At the rVV10 level, NaZnCl3 (sodium zinc chloride) (space group #36) shows an energy of formation of -1.59 eV per atom.
According to PBEsol, SrO (space group P63mc) (remark: without LO-TO splitting) has a top optical phonon of 444 cm⁻¹. As measured, SrO (Fm-3m) has a highest zone-centre phonon of 227 cm⁻¹ (infrared dielectric response).
According to PET-OMAD-S (machine-learned potential), Na2AlGaS4 (space group I-4) has a shear modulus (Hill average) of 13.55 GPa, a Young's modulus (Hill average) of 35.95 GPa, an elastic constant C11 of 77.35 GPa, an elastic constant C12 of 28.35 GPa, an elastic constant C13 of 29.66 GPa and an elastic constant C33 of 29.17 GPa.
According to r2SCAN, HgMoN2 (mercury molybdenum nitride) (space group #186) has a volume of 12.5 Å³ per atom.
At the LDA+SOC level, CeNI (space group #129) shows a volume of 23.0 Å³ per atom.
At the r2SCAN level, Hf2ZrTaN4 (hafnium zirconium tantalum nitride) (space group #156) shows a density of states within about 0.2 eV of the Fermi level of 0.336 states/eV per atom.
At the r²SCAN0 level, ordered MgSe0.5Te0.5 (space group #123) shows a calculated band gap of 2.45 eV.
At the WC level, Sr2AsBr (space group #166) (biaxially strained by +2.4% in the (0001) plane) shows an energy relative to the unstrained cell of 6.957 meV/atom and a mean in-plane stress, positive in tension of 1.399 GPa.
At the HSE06 level, HgZnGe2Bi4 (space group #82) shows a calculated band gap of 0.00 eV.
According to PET-OMat-S (machine-learned potential), the Co-Ir-Ni compound Co5IrNi3 (space group #157) has a volume of 11.3 Å³ per atom.
At the r2SCAN level, LaAu2Ga2 (space group I4/mmm) (remark: doubtful) shows a lowest optical phonon at the zone centre (negative if imaginary) of 22.41 cm⁻¹.
According to HSE06, the La-Co-Zn compound LaCoZn (space group #187) (at the lattice parameters of LaIrZn) (remark: doubtful: the cells may be in different spin or electronic states, so their differences needn't come from the stated change) has a net moment of 0.45 μB per atom.
According to PBEsol, Ga6N2P3As (space group #156) (biaxially strained by +3% in the (0001) plane) (remark: without LO-TO splitting) has a top optical phonon of 593 cm⁻¹.
According to HISS+SOC, zinc-blende SiGe (space group F-43m) has a calculated band gap of 1.28 eV. As measured, Si0.5Ge0.5 (alloy, amorphous) has an optical gap of 1.45 eV (film, hydrogenated a-Si,Ge:H, about 50 at.% Ge, glow discharge, Tauc plot).
According to HSE06, CsCl-type FeSi (at a pressure of 9 GPa) has a volume of 9.7 Å³ per atom.
At the OFR2 level, Zr2GaN (zirconium gallium nitride) (space group #166) shows a volume of 15.8 Å³ per atom.
According to PBEsol, the Ta-Pt compound Ta4Pt3 (space group #191) has a volume of 16.5 Å³ per atom.
According to PBEsol, Ca3CdO4 (calcium cadmium oxide) (space group #47) (biaxially strained by -1.5% in the (001) plane, cell otherwise fixed) has a lowest optical phonon at the zone centre (negative if imaginary) of 110.7 cm⁻¹, a mean electronic relative permittivity of 4.344 and a long-wavelength refractive index (mean over directions) of 2.084.
At the rVV10 level, Sn3TiS2Se3 (space group #156) shows a bulk modulus of 31 GPa.
At the SevenNet-0 (machine-learned potential) level, ordered GaP0.5As0.5 (space group #156) (biaxially strained by +0.5% in the (0001) plane) shows a volume of 22.3 Å³ per atom.
At the rVV10 level, Hf2ZrSe4Te2 (space group #156) (remark: without LO-TO splitting) shows a top optical phonon of 233 cm⁻¹.
At the G0W0+BSE level, CsRbNa4Cu2S4 (space group #65) shows a binding energy of the lowest direct exciton of 0.730 eV and a refractive index at 589 nm with excitons of 2.054.
According to PBEsol, SrTa2SO5 (space group Cm) has an energy of formation of -2.74 eV per atom.
According to optB88-vdW, Hf3Se4Te2 (space group #12) has an energy of formation of -1.24 eV per atom.
According to rVV10, TiHfSSe3 (space group #156) (at a pressure of 0.5 GPa) has a density of states within about 0.2 eV of the Fermi level of 0.175 states/eV per atom.
According to HSE06, Y2VFeO2Se4 (space group C2/m) has a calculated band gap of 0.00 eV.
According to r2SCAN, Pb2Hg4STe5 (space group #156) has a density of 7.054 g/cm³, a mean distance to the nearest neighbour of 2.861 Å, a lattice constant a of 4.573 Å, a lattice constant c of 24.52 Å and a mean distance from the Pb site to its 4 nearest neighbours of 3.105 Å.
At the r²SCAN0 level, MgP2O6 (space group #162) (at the lattice parameters of MgAs2O6) shows a calculated band gap of 7.06 eV.
At the LDA level, Pb3HgSn2Te6 (lead mercury tin telluride) (space group #38) (remark: doubtful: it includes the strain energy of another functional's geometry) shows an energy of formation of -0.25 eV per atom.
At the HSE06 level, Al3B2As5 (space group #160) (biaxially strained by +1.2% in the (10-10) plane) shows a calculated smallest direct gap of 1.165 eV, an energy relative to the unstrained cell of 3.527 meV/atom and a mean in-plane stress, positive in tension of 2.426 GPa.
At the PBEsol+SOC level, the Ru-Pd compound RuPd3 (space group #221) shows a density of states within about 0.2 eV of the Fermi level of 1.543 states/eV per atom and a mean Fermi velocity of 3.130 10⁵ m/s.
At the r2SCAN level, Gd3GaO6 (gadolinium gallium oxide) (space group #8) (remark: doubtful: the cell and its end members may not have kept one structure) shows an energy of mixing from Ga2O3 and Gd2O3 in the C2/m structure of 153.7 meV/atom.